DFT-r2SCAN predicts that Zr4Ti3 (P63/m) has an elongation of the equilibrium shape of 1.09, a flatness of the equilibrium shape of 1, a share of the equilibrium shape on its main form of face of 29 %, a mean surface energy of the equilibrium shape of 1.878 J/m², a formation energy of a 5 nm particle of 0.349 eV per atom and a sphericity of the equilibrium shape of 0.98. r2SCAN+U gives BiTiNbO6 (P1, #1) a volume of 13.5 Å³ per atom. DFT-r2SCAN gives SrSc8In23 (P4/mmm) a volume of 23.2 Å³ per atom. r2SCAN, of the electrons alone, at long wavelengths gives Al2Si2O7 (C2/c) a refractive index of 1.646 and a birefringence of 0.014. Experimentally, Al2Si2O7 (high-pressure phase) has a refractive index of 1.757 (at 589 nm, mean index, synthesised above about 100 kbar, possible OH content). r2SCAN+U gives Ba24GaV7O40 (I-4m2) a density of 5.77 g/cm³ and an energy above competing phases of -3 meV/atom. DFT-r2SCAN predicts that the ZrTiAg (103) surface (I4mm, #107) has a surface energy of 1.72 J/m². r2SCAN+rVV10 predicts that Sr2Ta2O7 (Cmcm, #63) has a density of 7.05 g/cm³, an energy above competing phases of -3 meV/atom and a cohesive energy of 7.03 eV/atom. r2SCAN+U gives Cs2MnF4 (I4/mmm, #139) a calculated band gap of 4.25 eV. DFT-r2SCAN gives Sc2Au2Sn (P4/mbm, #127) a surface energy of the lowest termination of the easiest face of 1.19 J/m². r2SCAN+rVV10 predicts that Cu8Ge3 (C2/m, #12) has a formation energy of 0.05 eV per atom. r2SCAN, against HSE06's band edges gives Cd on Sc's site in Sc2S3 (Fddd) a defect's acceptor level, above the valence-band top of 0.28 eV, a defect's deepest level, from the nearer band edge of 0.28 eV, a peak of the defect's emission of 1.38 eV and a defect's classical barrier to capture of 1.41 eV. DFT-HSE06 gives BeGeN2 (Pna21) a calculated band gap of 5.03 eV. Measurements on BeGeN2 (Pmc21) find a band gap of 4.9 eV (powder, diffuse reflectance). r2SCAN+U predicts that Ca3HgFe12Ti16O48 (R3, #146) (remark: the magnetic order is undecided) has a magnetic moment of 0.60 μB per atom. DFT-r2SCAN gives Nb3Ru4Zn (P4/mmm, #123) a formation energy of -0.35 eV per atom. DFT-r2SCAN gives Ag3Sc(PO4)2 (C2/m, #12) an electronic permittivity by r2SCAN of 3.75. DFT-r2SCAN gives NaSi2N3 (Cmc2_1, #36) a formation energy of -1.22 eV per atom. DFT-r2SCAN gives ErTi2Fe9 (R-3m, #166) a volume of 13.8 Å³ per atom. DFT-HSE06 predicts that La3Ga5ZrO14 (P321) has a calculated least direct gap of 5.66 eV, a calculated band gap with spin-orbit coupling of 5.58 eV, a density of 5.82 g/cm³ and an energy above competing phases of -1 meV/atom. the study of adsorption in HSE06+D4 (starting from r2SCAN's structures) predicts that the RhPt2Bi4 (20-1) surface (C2/m, #12) has an adsorption energy of H by HSE06+D4 of -0.09 eV, an adsorption energy of S by HSE06+D4 of -0.27 eV and an adsorption energy of H less that of S by HSE06+D4 of 0.18 eV. DFT-r2SCAN predicts that the Ho2Al3 (131) surface (Fdd2, #43) has a surface energy of 1.37 J/m². r2SCAN+rVV10 gives Tl2Sn2S5 (C2/c, #15) a bulk modulus of 35 GPa. DFT-r2SCAN predicts that β-Cu2HgI4 (I-42m, #121) has a magnetic moment of 0.00 μB per atom. DFT-r2SCAN predicts that LiSc4O5 (I4/m, #87) has a formation energy of -3.18 eV per atom. DFT-r2SCAN predicts that the Ca3Ir (111) surface (Pnma, #62) has a surface energy of 0.67 J/m². DFT-r2SCAN predicts that BaPb2Bi2 (R-3m, #166) has a shear modulus of 15 GPa and a Young's modulus of 39 GPa. the study of doping limits (r2SCAN, against HSE06's band edges) gives SrSi7P10 (P1, #1) a n-type doping limit below the conduction-band bottom of -0.50 eV, a p-type doping limit above the valence-band top of 0.34 eV and a lower doping limit of -0.50 eV. r2SCAN+U predicts that double perovskite Ca2CrWO6 has a bulk modulus of 184 GPa. DFT-HSE06 gives Ba2Sc2O5 (Ima2, #46) a calculated least direct gap of 4.19 eV. GLLB-SC predicts that MgBeSi2P4 (I-4, #82) has a calculated excess of the least direct gap over the band gap in GLLB-SC of 0.00 eV. r2SCAN, against HSE06's band edges gives Cr on Si's site in keatite (SiO2) (P43212) a defect's donor level, below the conduction-band bottom of 5.49 eV, a defect's acceptor level, above the valence-band top of 4.98 eV, a defect's deepest level, from the nearer band edge of 2.59 eV, a peak of the defect's emission of 3.44 eV and a defect's classical barrier to capture of 1.93 eV. DFT-r2SCAN predicts that Zr4PTe5 (C2/m, #12) has a magnetic moment of 0.00 μB per atom. r2SCAN+U gives BaEr2CoO5 (Immm, #71) a density of 8.35 g/cm³ and an energy above competing phases of 17 meV/atom.